Computed values

Experiment gives ScAs (Fm-3m) a volume of 20.39 Å³/atom (diffraction). Within CHGNet 0.3.0 (machine-learned potential), rock-salt ScAs is found to have an average volume per atom of 21 Å3/atom.